DFT results

| Crystal | Space group | System | Functional | Remark | Result | lab value |
|---|---|---|---|---|---|---|
| InGa3B2As6 | Pm | P substituting for As (PAs) (site 3 of 6), 1 in 12 | r²SCAN | - | electronic DOS in a window of about ±0.4 eV centered on the Fermi energy 0.032 states/eV per atom | - |
| CrRh | P4/mmm | Pd substituting for Rh (PdRh), 1 in 16 | LAK | doubtful: it includes the strain energy of another functional's geometry | substitutional energy 0.66 eV | - |
| Ba3CaSn2O9 | P-3m1 | neutral vacancy on the O sublattice (VO) (next to 1 Ca and 1 Sn), 30-atom cell, from the pure elements | HSE | doubtful: it includes the strain energy of another functional's geometry | energy of formation -2.04 eV | - |
| K2BaCd2Te4 | C2/m | (010) surface, 6.9 Å film | r²SCAN | doubtful: it includes the strain energy of another functional's geometry | surface formation energy 0.47 J m⁻² | - |
| MgLaNi2P2 | P-3m1 | (11-20) facet, 7.9 Å film | r2SCAN+rVV10 | - | surface formation energy 1.39 J m⁻² | - |
| BaAu4As2 | C2/m | (100) facet, 12.0 Å film | HISS | - | WF 4.01 eV | - |
| Au2Ag3Cu2 | Cmmm | (110) facet, 12.0 Å film | HSE03 | - | WF 4.35 eV | - |
| CuInSiO4 | Imma | Ga substituting for Si, 1 in 6 | GGA-PBEsol | - | net μ_spin per cell 0.927 μB; largest local spin magnetic moment μ_spin 0.241 μB | - |
| Zr7P4 | P-1 | Se substituting for P (SeP) (site 4 of 4), 1 in 16 | r2SCAN+D3(BJ) | - | electronic DOS in a window of about ±0.4 eV centered on the Fermi energy 0.595 states/eV per atom | - |
| platinum disulfide (PtS2) | Pbca | 2D sheet, 1 layer | rev-vdW-DF2 | - | IP 5.89 eV | - |
| V4WRu | P4/mmm | - | PET-OMat-S (machine-learned potential) | - | average volume per atom 13.8 Å³/atom | - |
| Sc3GeS2 | P-3m1 | - | WC | - | electronic DOS in a window of about ±0.4 eV centered on the Fermi energy 0.443 states/eV per atom | - |
| Mg2NbPd3 | P4/mmm | (101) surface, 5.6 Å film | HSE | - | WF 3.74 eV | - |
| TiAlNb2C4 | P-1 | neutral Al-on-Nb antisite (AlNb), 32-atom cell | r²SCAN | - | electronic DOS in a window of about ±0.4 eV centered on the Fermi energy 0.184 states/eV per atom | - |
| Ti2TaMoCo12 | Fmm2 | - | GGA-PBEsol | - | magnetization M 0.47 μB per atom | - |
| Ba3Ga4Si2 | C2/m | (110) facet, 8.1 Å film | GGA-PBEsol | doubtful: the average over energy may be far from the value at the Fermi level itself, and can even change the other way | electronic DOS in a window of about ±0.2 eV centered on the Fermi energy 0.663 states/eV per atom | - |
| MgCd2Hg2Te5 | R3m | (11-20) facet, 6.9 Å film | r2SCAN+D4 | - | IP 5.39 eV | - |
| K2CuCoH6 | - | (11-20)-oriented film, about 11 Å thick (on the ordered crystal's own axes), with F for the outermost H | DFT-LDA | - | IP 4.48 eV | - |
| Hf4CN3 | P4/mmm | (110) surface, 11.3 Å film | HSE | doubtful: it includes the strain energy of another functional's geometry | surface formation energy 1.65 J m⁻² | - |
| TiAgCuAl9 | P4mm | neutral vacancy on the Al sublattice (VAl) (next to 8 Al, 2 Cu and 2 Ti), 24-atom cell, from the pure elements | r2SCAN+SOC | - | energy of formation 1.28 eV | - |
| Pd2AuCu2 | Cmcm | - | HSE | - | E_form -0.20 eV atom⁻¹ | - |
| YPdBi2 | P4/nmm | (100) facet, 9.2 Å film | r²SCAN | - | WF 3.93 eV | - |
| Sr3NbAl2O9 | P-3m1 | neutral Sr-on-Al antisite (SrAl), 45-atom cell | r2SCAN-L | - | electronic DOS in a window of about ±0.4 eV centered on the Fermi energy 0.376 states/eV per atom | - |
| LiTlCl4 | C2/m | neutral Li interstitial (Li_i), 36-atom cell, from the pure elements | rVV10 | - | energy of formation -2.78 eV | - |
| silver arsenate (Ag3AsO4) | P-1 | - | SCAN+rVV10 | - | calculated largest gap near E_F 0.214 eV; calculated energy of the lowest unoccupied state relative to the highest occupied state 0.214 eV | Ag3AsO4 (P-43n): band gap 1.6 eV (powder) |
| Co3NiSe8 | C2/m | - | rVV10 | - | average volume per atom 18.8 Å³/atom | - |
| Li3LaAt6 | C2 | neutral vacancy on the Li sublattice (VLi) (site 2 of 3), 30-atom cell, from the pure elements | r²SCAN | - | energy of formation 3.20 eV | - |
| Fe2PdNi6 | C2/m | - | GGA-PBEsol | - | lowest zone-center optical phonon frequency (negative if imaginary) 117.8 cm⁻¹ | - |
| Sr5Al5Sn | P-6m2 | neutral interstitial B atom (B_i), 44-atom cell | r²SCAN | - | max. displacement of host atoms 0.781 Å | - |
| Ir2Rh | I4/mmm | - | SevenNet-0 (machine-learned potential) | - | average volume per atom 14.4 Å³/atom | - |
| Hf3S5Te | P31m | 2D sheet, 4 layers | HSE06+D3 | - | calculated minimum direct band gap 2.008 eV | - |
| Mg4GaSn | P4/mmm | (101) surface, 15.2 Å film | r2SCAN+D3(BJ)-ATM | doubtful | electronic DOS in a window of about ±0.2 eV centered on the Fermi energy 0.362 states/eV per atom | - |